Calculated properties

rock salt ZnO, under no external stress / r2SCAN+rVV10 / lattice constant a: 4.254 Å
wurtzite AlN with Sc on 33.3% of the cation sites, with the dopants confined to every second basal plane, stress-free, Al32Sc16N48 cell / DFT (PBEsol) / lattice constant a: 3.256 Å / lattice constant c: 5.053 Å
rutile TiO2 with 1 Lu for Ti and 1 interstitial H in 8 formula units, lowest arrangement found, stress-free, space group P1, the ideal rutile cell's axes a ≤ b / r2SCAN+rVV10 (remark: not checked against measurements) / lattice constant a: 4.601 Å / lattice constant b: 4.720 Å / lattice constant c: 3.013 Å / volume per formula unit: 32.68 Å³ / largest deviation of a cell angle from 90°: 2.3 degrees
wurtzite GaN doped with 16.7% Y on the cation sites, (0001) film, +1% epitaxial strain, one Ga40Y8N48 SQS supercell / r2SCAN+rVV10 (remark: not checked against measurements) / lattice constant a: 3.317 Å / lattice constant c: 5.204 Å
planar-constrained hexagonal h-GaN with 25% of the cations replaced by Ca and 25% by Zr, stress-free, Ga24Ca12Zr12N48 SQS supercell, one configuration / r2SCAN meta-GGA (remark: not checked against measurements) / lattice constant a: 3.613 Å / lattice constant c: 4.731 Å
Zr-doped anatase TiO2 (4 Zr replacing Ti per 8 f.u.), SG P21, 1 SQS cell, unstressed, ideal-anatase axes a ≤ b / DFT-LDA (remark: not checked against measurements) / lattice constant a: 3.836 Å / lattice constant b: 3.836 Å / lattice constant c: 10.123 Å / volume per formula unit: 37.21 Å³ / largest deviation of a cell angle from 90°: 1.4 degrees
layered hexagonal (held flat) Al0.75Sc0.25N with Ga on 8.33% of the cation sites, clamped to the wurtzite phase's (0001) plane at -3% biaxial strain, one quasi-random Al32Sc12Ga4N48 cell / r2SCAN+rVV10 (remark: not checked against measurements) / lattice constant a: 3.127 Å / lattice constant c: 4.720 Å
rock salt AlN with Mg on 16.7% of the cation sites and Si on 16.7% of the cation sites, stress-free, one quasi-random Al32Mg8Si8N48 cell / DFT (PBEsol) (remark: not checked against measurements) / lattice constant a: 4.058 Å
wurtzite GaN with Sc on 25% of the cation sites, stress-free, one quasi-random Ga36Sc12N48 cell / HSE06 hybrid DFT / lattice constant a: 3.273 Å / lattice constant c: 5.200 Å
wurtzite ZnO doped with 33.3% Mg on the cation sites, (0001) film, +3% epitaxial strain, one Zn32Mg16O48 SQS supercell / DFT (PBEsol) (remark: not checked against measurements) / lattice constant a: 3.342 Å / lattice constant c: 4.984 Å
Ca and Nb co-doped wurtzite GaN (4.17% and 2.08% of cation sites, respectively), stress-free, Ga45Ca2NbN48 SQS supercell, one configuration / DFT-LDA (remark: not checked against measurements) / lattice constant a: 3.183 Å / lattice constant c: 5.166 Å
rocksalt-structured GaN with 4.17% of its cation sites taken by Zn and 4.17% by Hf, stress-free, Ga44Zn2Hf2N48 SQS supercell, one configuration / DFT-LDA (remark: not checked against measurements) / lattice constant a: 4.206 Å
polar orthorhombic (Pca21) ZrO2 with La on 12.5% of the cation sites and compensating vacancies on 3.12% of the O sites, stress-free, one quasi-random Zr28La4O62 cell / r2SCAN meta-GGA (remark: not checked against measurements; the polar phase is strongly distorted) / lattice constant a: 5.296 Å / lattice constant b: 5.150 Å / lattice constant c: 5.208 Å
CaAg (Cmcm) / RPBE / lattice constant a: 4.156 Å / lattice constant b: 11.6122 Å / lattice constant c: 4.7685 Å; vs expt.: a = 4.08, b = 11.48, c = 4.65 Å (diffraction, on the paper's own axes)
wurtzite AlN with Mg on 16.7% of the cation sites and Ti on 16.7% of the cation sites, stress-free, one quasi-random Al32Mg8Ti8N48 cell / DFT (PBEsol) (remark: not checked against measurements) / lattice constant a: 3.193 Å / lattice constant c: 5.006 Å
zinc blende GaN with Be on 18.8% of the cation sites and compensating vacancies on 6.25% of the N sites, stress-free, one quasi-random Ga39Be9N45 cell / r2SCAN meta-GGA (remark: not checked against measurements) / lattice constant a: 4.439 Å
planar-constrained hexagonal h-AlN with 8.33% of the cations replaced by Zn and 4.17% by V, stress-free, Al42Zn4V2N48 SQS supercell, one configuration / r2SCAN+rVV10 (remark: not checked against measurements) / lattice constant a: 3.299 Å / lattice constant c: 4.190 Å
Co-doped polar orthorhombic HfO2 (Pca2₁) with Co on 6.25% of cation sites and charge-compensating vacancies on 3.12% of O sites, stress-free, Hf30Co2O62 SQS supercell, one configuration / DFT (PBEsol) (remark: not checked against measurements) / lattice constant a: 5.213 Å / lattice constant b: 5.011 Å / lattice constant c: 5.062 Å
wurtzite Zn0.67Mg0.33O doped with 8.33% Sr on the cation sites, stress-free, Zn28Mg16Sr4O48 SQS supercell, one configuration / DFT (PBEsol) (remark: not checked against measurements) / lattice constant a: 3.308 Å / lattice constant c: 5.214 Å
Al0.67Sc0.33N, layered hexagonal, buckling suppressed by constraint, Si dopant on 18.8% and compensating V_cation on 6.25% of cation sites, stress-free, Al20Sc16Si9N48 SQS supercell, one configuration / DFT-LDA (remark: not checked against measurements) / lattice constant a: 3.369 Å / lattice constant c: 4.251 Å
perovskite CaTiO3 with 2 La substituting for Ca and 1 Ca vacancy per 8 formula units, lowest arrangement found, stress-free, space group Pmm2, pseudocubic axes a ≤ b ≤ c / DFT (PBEsol) (remark: not checked against measurements) / lattice constant a: 3.810 Å / lattice constant b: 3.820 Å / lattice constant c: 3.874 Å / volume per formula unit: 56.38 Å³
Sr and Zr co-doped wurtzite AlN (8.33% and 8.33% of cation sites, respectively), stress-free, Al40Sr4Zr4N48 SQS supercell, one configuration / DFT-LDA (remark: not checked against measurements) / lattice constant a: 3.200 Å / lattice constant c: 5.050 Å
polar orthorhombic (Pca21) HfO2 with Y on 12.5% of the cation sites and compensating vacancies on 3.12% of the O sites, with the dopants filling adjacent cation planes in turn, normal to the polar phase's a axis, stress-free, Hf28Y4O62 cell / r2SCAN+rVV10 / lattice constant a: 5.238 Å / lattice constant b: 5.074 Å / lattice constant c: 5.088 Å
body-centered cubic Ta / DFT (PBEsol) / lattice constant a: 3.281 Å; vs expt.: a = 3.304 Å (X-ray powder diffraction)
wurtzite GaN doped with 50% Y on the cation sites, stress-free, Ga24Y24N48 SQS supercell, one configuration / r2SCAN+rVV10 (remark: not checked against measurements) / lattice constant a: 3.569 Å / lattice constant c: 5.198 Å
B and Y co-doped wurtzite AlN (12.5% and 12.5% of cation sites, respectively), stress-free, Al36B6Y6N48 SQS supercell, one configuration / DFT-LDA (remark: not checked against measurements) / lattice constant a: 3.154 Å / lattice constant c: 4.895 Å
a (101) superlattice of rutile TiO2 and ZrO2, 1 and 1 cation planes in turn, stress-free, space group Pc, the ideal rutile cell's axes / DFT (PBEsol) (remark: not checked against measurements) / lattice constant a: 4.713 Å / lattice constant b: 4.748 Å / lattice constant c: 3.103 Å / volume per formula unit: 34.72 Å³ / largest deviation of a cell angle from 90°: 0.4 degrees
Mg/Nb co-substituted Pca2₁ ZrO2 (Mg on 3.12% of cation sites, Nb on 6.25% of cation sites), stress-free, Zr29Nb2MgO64 SQS supercell, one configuration / r2SCAN+rVV10 (remark: not checked against measurements) / lattice constant a: 5.262 Å / lattice constant b: 5.044 Å / lattice constant c: 5.072 Å
Yb-substituted AlN in the zinc blende structure, with an Yb cation site fraction of 16.7%, stress-free, Al40Yb8N48 SQS supercell, one configuration / r2SCAN meta-GGA (remark: not checked against measurements) / lattice constant a: 4.499 Å
Ge (Fd-3m), at a constant hydrostatic pressure of 8 GPa / RPBE / lattice constant a: 5.603 Å
C15 Al2Y / DFT (PBEsol) / lattice constant a: 7.8065 Å; vs expt.: a = 7.863 Å (powder XRD)
Mg and Ge co-doped wurtzite AlN (8.33% and 8.33% of cation sites, respectively), stress-free, Al40Mg4Ge4N48 SQS supercell, one configuration / DFT (PBEsol) (remark: not checked against measurements) / lattice constant a: 3.135 Å / lattice constant c: 5.021 Å